DFT results

3R-TaS2, atomically thin sheet, 1 ML | LDA | mean density of states in a window of roughly ±0.2 eV centred on EF 0.760 states/eV per atom
1T-CrTe2, atomically thin sheet, 1 ML | r2SCAN+rVV10 (remark: doubtful: it includes the strain energy of another functional's geometry) | ΔHf -0.24 eV per atom
orthorhombic Fe2Co in Cmmm, (0 1 0) slab, 5.9-Å-thick slab | LDA | mean NN distance 2.368 Å | film thickness (nucleus to nucleus) 3.917 Å | shortest interatomic distance 2.339 Å
3C-SiC, (1 1 0) slab, H-passivated thin film, t = 20.1 Å | PBE | ionization potential 5.05 eV
trigonal NiPdSi in P31m, Zn on the Si site (next to 6 Ni and 3 Pd), substituted fraction x = 1/9 | r2SCAN | mean density of states in a window of roughly ±0.4 eV centred on EF 0.353 states/eV per atom
hexagonal MoTi2CN2 in P-6m2, O on the N site, substituted fraction x = 1/8 | PBE (remark: doubtful: it includes the strain energy of another functional's geometry) | ΔE_sub -1.23 eV
zinc-blende BP in F-43m, (1 1 0) slab, 9.6-Å-thick slab | PBEsol+D3 | calculated VBM–CBM gap 0.39 eV; vs experimental value: bulk BP (F-43m): band gap = 2.1 eV
orthorhombic HInO2 in Pmn21, (1 0 0) slab, 13.3-Å-thick slab | HSE06@PBE | calculated VBM–CBM gap 3.06 eV; vs experimental value: HInO2 (Pmn21): optical gap = 3.7 eV (at an unstated temperature, by diffuse reflectance, on a powder)
Heusler FeCo2Si | PET-OMat-S (machine-learned potential) | average volume per atom 11.1 Å^3/atom
trigonal WNbSe2Te2 in P3m1 | LDA | mean density of states in a window of roughly ±0.4 eV centred on EF 0.469 states/eV per atom
CdZn2Te3 in I-4m2, (100) surface, 8.8 Å film | r2SCAN | conduction band minimum below the vacuum level 3.38 eV
YBi3Cl12 in Im-3m | LDA | ΔHf -1.40 eV per atom
alpha-Si3N4, O on the N site (site 2 of 4), substituted fraction x = 1/16 | PBEsol | a-axis lattice constant 7.838 Å | c 5.619 Å | mean distance between the dopant and its 3 nearest neighbours 1.818 Å | per-atom volume change ΔV/V0 1.334 %
CuPt-ordered Ga2AsSb in R3m, (11-20) surface, 4.2 Å film | LDA | ionization potential 5.23 eV
monoclinic Al4Cu3 in C2/m, (1 0 0) slab, 13.1-Å-thick slab | EAM (force field) | surface energy 1.22 J/m²
ScAl2P3 in P-6m2, (11-20) surface, 7.3 Å film | PBEsol | work function φ 4.62 eV